C16H12F2N2O (space group P-1, #2); r2SCAN+rVV10; C–H nearest-neighbor distance: 1.08 angstrom; C–N nearest-neighbor distance: 1.31 angstrom; C–O nearest-neighbor distance: 1.35 angstrom; nearest-neighbour C–C distance: 1.37 angstrom; C–F nearest-neighbor distance: 1.37 angstrom
HfZrNb2Si2 (space group I4mm, #107); DFT (r2SCAN); formation energy: -0.77 eV/atom
TiTaSn4 (space group I4/mcm); DFT (r2SCAN); volume-normalized absorption cross section of a small nanosphere in water (400–700 nm): 13 μm²/μm³; volume-normalized absorption cross section of a small nanosphere in water (700–1350 nm): 5.4 μm²/μm³
NiPt5Te12 (space group C2/m, #12); r2SCAN+rVV10; DOS at EF: 0.31 per eV per atom
Ag4CoF7 (space group P-1, #2); r2SCAN+U; second-order elastic constant C11: 137 GPa; second-order elastic constant C12: 42.7 GPa; second-order elastic constant C13: 47.6 GPa; second-order elastic constant C22: 60.4 GPa; second-order elastic constant C23: 29.6 GPa; second-order elastic constant C33: 62.2 GPa
Sr2GaSn3 (space group Pmm2); DFT (r2SCAN); reflectance at 450 nm: 45 %; reflectance at 550 nm: 52 %; reflectance at 633 nm: 45 %; reflectance at 650 nm: 44 %
FeCoPt6 (space group P4/mmm); DFT (r2SCAN); computed band gap including spin-orbit coupling: 0.00 eV
TiNb2Sn (space group Ama2, #40); DFT (r2SCAN); formation energy: -0.26 eV/atom
Li2PbCdF8 (space group Cmmm, #65); DFT (r2SCAN); average volume of lithium atoms by Bader partitioning: 3.2 Å³; average volume of lead atoms by Bader partitioning: 13.0 Å³; average volume of cadmium atoms by Bader partitioning: 14.6 Å³; average volume of fluorine atoms by Bader partitioning: 15.1 Å³
Pd(BF4)F (space group C2/c, #15); hybrid DFT (HSE06); computed smallest direct band-gap energy Eg,dir: 3.15 eV; computed band gap including spin-orbit coupling: 3.08 eV
Sr2RhSbO6 (space group P21/c, #14); DFT (r2SCAN); average volume of strontium atoms by Bader partitioning: 15.4 Å³; average volume of rhodium atoms by Bader partitioning: 11.8 Å³; average volume of antimony atoms by Bader partitioning: 8.8 Å³; average volume of oxygen atoms by Bader partitioning: 12.4 Å³
NaLiAc2Te4 (space group P2/m, #10); hybrid DFT (HSE06); computed E_gap: 2.04 eV
SrMnAgP (space group P4/nmm); DFT (r2SCAN); magnetic moment per atom: 0.00 Bohr magnetons per atom
La3Ag2In7 (space group R-3m, #166); DFT (r2SCAN); CIELAB lightness L*: 82; CIELAB red-green coordinate a*: 0.00; b*: 1; chroma C*: 1
MnPtAl (space group P63/mmc, #194); DFT (r2SCAN); Mn 3d partial density of states at the Fermi level per eV per Mn atom: 0.27; Pt 5d partial density of states at the Fermi level per eV per Pt atom: 0.18; Al 3p partial density of states at the Fermi level per eV per Al atom: 0.30
Zn2GeSiAs4 (space group I-4, #82); DFT (r2SCAN); electron effective mass for density of states calculations: 0.32 m0; effective conduction band density of states (300 K): 4.5e+18 cm^-3; energy separation to the next conduction band: 0.43 eV; hole effective mass: 0.36 m0; hole DOS effective mass: 0.53 m0; effective density of states for holes at room temperature: 9.6e+18 cm^-3
cubic antiperovskite Mg3SbN; hybrid DFT (HSE06); computed smallest direct band-gap energy Eg,dir: 1.56 eV; computed band gap including spin-orbit coupling: 1.25 eV; computed Eg^dir (with SOC): 1.40 eV [lab value: Mg3SbN (Pm-3m): smallest direct gap = 1.3 eV (film, 295 K, optical absorption onset)]
Sr3Cu2Zn2As4 (space group P-3m1, #164); DFT (r2SCAN); second-order elastic constant C11: 140 GPa; second-order elastic constant C12: 34.6 GPa; second-order elastic constant C13: 30.4 GPa; second-order elastic constant C33: 103 GPa; second-order elastic constant C44: 33.8 GPa; second-order elastic constant C14: -3.6 GPa
EuGdCuO4 (space group I4mm, #107); DFT (r2SCAN); Cu–O nearest-neighbor distance: 1.94 angstrom; Gd–O nearest-neighbor distance: 2.26 angstrom; Eu–O nearest-neighbor distance: 2.30 angstrom
CaMn2O4 (space group P-1); r2SCAN+U; ⟨q_Bader⟩(Ca): 1.61 e; ⟨q_Bader⟩(Mn): 1.76 e; ⟨q_Bader⟩(O): -1.28 e
Ba2Rh4Sn3Bi (space group P-4m2, #115); DFT (r2SCAN); resistivity–mean free path product along the worst axis: 91.6 ×10⁻¹⁶ Ω m²; degree of transport spin polarisation: 9 %
CuSbAsTe (space group R-3m, #166); r2SCAN+rVV10; ε′(633 nm): 4.7; imaginary part of the dielectric function at 633 nm: 10
Ca7CuPt2O12 (space group C2); DFT (r2SCAN); mh* (∥ b): 3.0 m0; valence-band hole effective mass at an angle of 43° to the reciprocal axis c*: 3.9 m0; mh* (43° from a): 4.8 m0
AsTe (space group P-3m1); r2SCAN+rVV10; As 4s electron count per atom (filled states): 1.9; EF-referenced center of mass of the occupied As 4s partial DOS: -11.15 eV; As 4p electron count per atom (filled states): 3.1; EF-referenced center of mass of the occupied As 4p partial DOS: -4.34 eV; Te 5s electron count per atom (filled states): 1.9; EF-referenced center of mass of the occupied Te 5s partial DOS: -11.62 eV